{"compound": "GaNbO4", "space_group": "P21/c", "method": "SevenNet-l3i5 (machine-learned potential)", "volume [Å³/atom]": 10.3, "measured": "GaNbO4 (C2): volume 12.59 Å³/atom (diffraction)"}
{"compound": "cubic NaMgF₃", "method": "r2SCAN", "remark": "without LO-TO splitting", "highest zone-center phonon [cm-1]": 561}
{"compound": "Ag₂HOI", "space_group": "Pnma", "method": "PBE+D3(BJ)", "calculated band gap [eV]": 1.26}
{"compound": "HfSiO₄", "space_group": "Imm2", "system": "on the lattice of GeSiO4", "method": "r2SCAN", "mean distance to the nearest neighbour [Å]": 1.671, "mean distance from the Hf site to its 4 nearest neighbours [Å]": 1.916}